r²SCAN+rVV10 gives cubic spinel cadmium indate a bulk modulus of 152 GPa.

DFT (r2SCAN) gives X2-Sc2SiO5 in C2/c a bulk modulus of 134 GPa.

DFT (r2SCAN) predicts that beta-La2WO6 in P212121 has a bulk modulus of 130 GPa.

r²SCAN+rVV10 predicts that Li2SnCl6 in P-31m, No. 162 has a bulk modulus of 33 GPa.

r²SCAN+U gives crichtonite-type BaMn3Ti18O38 a bulk modulus of 178 GPa.

DFT (r2SCAN) gives Zr2Co5AlB2 in P4/mbm, No. 127 a bulk modulus of 204 GPa.

DFT (r2SCAN) predicts that YMn4B4 in P2/c, No. 13 has a bulk modulus of 159 GPa.

DFT (r2SCAN) gives wurtzite CdTe in P63mc a bulk modulus of 40 GPa. In experiments on CdTe (F-43m), the bulk modulus is 42.4 GPa.

DFT (r2SCAN) predicts that Fe6Ga in C2/m has a bulk modulus of 163 GPa.

r²SCAN+rVV10 gives β-NaFeO2-type magnesium silicon nitride a bulk modulus of 188 GPa. In the lab, MgSiN2 (Pna21) shows a bulk modulus of 184 GPa (powder).

DFT (r2SCAN) predicts that lithium metagermanate (Li2GeO3) in Cmc21, No. 36 has a bulk modulus of 76 GPa.

r²SCAN+rVV10 gives NaZn2GaSe4 in I-42m a bulk modulus of 53 GPa.